First-principles data

## Nb2Sn3S7Se3 in Cm, freestanding sheet, 2 ML
rVV10 results
computed smallest direct gap: 0.273 eV

## Li2TlAsI6 in R-3
HSE12s results
computed smallest direct gap: 2.610 eV
hole mass (harmonic mean over directions): 0.521 m_e

## (100)-oriented Ga2AlSb3 surface in Cmc21, 6.5 Å slab
DFT (PBEsol) results
computed smallest direct gap: 0.918 eV

## RbMgAgTe2, (100) film, about 9 Å thick, with S for the outermost Te
N12-SX results
computed smallest direct gap: 1.990 eV

## (010)-oriented Tl4InI5 surface in Immm, 3.4 Å slab
r2SCAN+rVV10 results
computed smallest direct gap: 2.701 eV

## (110)-oriented Sn2GeSi surface in I-42d, d_slab = 8.6 Å, hydrogen termination
rev-vdW-DF2 results
computed smallest direct gap: 1.202 eV

## HgZn4Se2Te3 in R3m
HSE06 hybrid DFT results
computed smallest direct gap: 0.632 eV

## Mg2ZnN2 in I4/mmm
HSE06 hybrid DFT results
computed smallest direct gap: 1.449 eV

## BaPdO3 in C2/m
HSE06 hybrid DFT results
computed smallest direct gap: 3.545 eV

## zinc-blende BP in F-43m, (110) surface, 19.2 Å film
DFT-LDA results
computed smallest direct gap: 1.334 eV
experiment: BP (F-43m): smallest direct gap = 4.25 eV (film, photo- and electroreflectance)

## HfSn2GeO8 in Cmmm
HISS+SOC results
computed smallest direct gap: 4.824 eV
hole mass (harmonic mean over directions): 1.594 m_e

## Ge3SiC4 in Cm
HSE12 results
computed smallest direct gap: 0.673 eV

## Ga5AlN3Sb3 in Cm
HSE06 hybrid DFT results
computed smallest direct gap: 0.779 eV

## TlAlPo2 in I4/mcm
r2SCAN meta-GGA results
computed smallest direct gap: 0.627 eV

## Y2Ti2O5S2 in I4/mmm
r2SCAN meta-GGA results
computed smallest direct gap: 1.141 eV
experiment: band gap = 1.9 eV

## TiPtO4 in I41md
vdW-DF2 results
computed smallest direct gap: 0.757 eV

## BiInF6 in R-3
HSE06 hybrid DFT results
computed smallest direct gap: 6.098 eV

## (001)-oriented LaVO4 surface in I41/a, 8.9 Å slab
r2SCAN+SOC results
computed smallest direct gap: 3.387 eV

## Fr2PtI6, (111) thin film, thickness ≈ 13 Å, indices referred to the ordered cell, Rb substituted for the outermost Fr
HSE06 hybrid DFT results
computed smallest direct gap: 1.589 eV

## (11-20)-oriented KTlAu2Te2 surface in P-3m1, 4.7 Å slab
HSE06 hybrid DFT results
computed smallest direct gap: 1.012 eV

## (110)-oriented RbLiZnO2 surface in C2/m, 12.7 Å slab
HSE06 hybrid DFT results
computed smallest direct gap: 2.912 eV

## (010)-oriented BaAgBiSe3 surface in P21/m, 4.3 Å slab
HSE06 hybrid DFT results
computed smallest direct gap: 2.469 eV

## (11-20)-oriented CsMgTlCl6 surface in P312, 13.3 Å slab
HISS+SOC results
computed smallest direct gap: 3.762 eV

## CaYO2Cl in C2/m
r2SCAN+D3(BJ)-ATM results
computed smallest direct gap: 4.712 eV